DFT results

Formula; Symmetry; System; Theory; Formation energy per atom [eV atom⁻¹]; expt.
O4 Pa1 Y1; I4_1/amd; -; r²SCAN; -4.02; -
Hf1 K2 Se3; C2/m; -; r2SCAN+rVV10; -1.57; -
1T-PtTe2; -; -; r2SCAN+rVV10; -0.43; formation enthalpy -0.28 eV/atom (powder, 298.15 K, calorimetry)
Ge2 Th1; Cmmm; -; PBEsol; -0.66; -
B1 Fe5 Sn2; I4/mcm; -; r²SCAN; 0.18; -
O4 Sn1 Ti1; P-42_1m; -; r2SCAN+rVV10; -2.63; -
alpha-NaVO3; C2/c; -; r2SCAN+rVV10; -2.52; formation enthalpy -1151 kJ/mol (298 K)
Lu2Sn2O7; Fd-3m; -; HSE06; -2.61; -
Ag5 Cl1 I4; R3m; -; r2SCAN+rVV10; -0.30; -
BiIr2O6; P-31m; -; r2SCAN+rVV10; -0.98; -
Zn8P8TeSe8S15; P1; -; r2SCAN+D4; -0.46; -
In1 Na1 O8 W2; P2/c; -; r2SCAN+rVV10; -2.31; -
Rb4LaSb3O8; P-3m1; no spin; r²SCAN; -1.99; -
B1 C7 Ti8 V24; Pm; no spin; r²SCAN; -0.33; -
Ni2 Pr3 Sn7; Cmmm; -; r²SCAN; -0.61; -
Ge15 Mn1 Se8 Te8; P1; -; r²SCAN; -0.12; -
Bi3InS6; P21/m; -; rev-vdW-DF2; -0.43; -
Ca2MoO4; Pbca; -; r2SCAN+U+rVV10; -2.81; -
Ba1 F4 Mg1; Cmc2_1; -; r²SCAN; -4.02; -
Ca4 S5 Sn1; I4/mmm; -; r2SCAN+rVV10; -2.07; -
Ho3PdGe3; C2/m; -; r²SCAN; -1.01; -
AgVN2; I-42d; -; r²SCAN; -0.39; -
MnNi3Ga; Amm2; -; r²SCAN; -0.31; -
Cu1 Zn5 Zr1; P4/mmm; -; r²SCAN; -0.20; -
Rb3Au3I8; C2/c; -; r2SCAN+rVV10; -0.79; -
B6 Cr1 O18 Sc1 Sr6; R-3; -; HSE06; -2.94; -
m-Li2ZrO3; -; -; r²SCAN; -2.96; formation enthalpy -1757.3 kJ/mol, or -3.0355 eV/atom (298 K)
C4 Hf3 Zr1; Pm-3m; -; r²SCAN; -1.07; -
BaY7Mo8F48; R-3; -; r²SCAN; -3.44; -
Bi1 Na1 Tl1; C2/m; -; r2SCAN+rVV10; -0.24; -
Co3 Nb1 Ti2; Imma; -; r²SCAN; -0.30; -
O16 Ru1 Ti7; Immm; -; r2SCANh; -3.07; -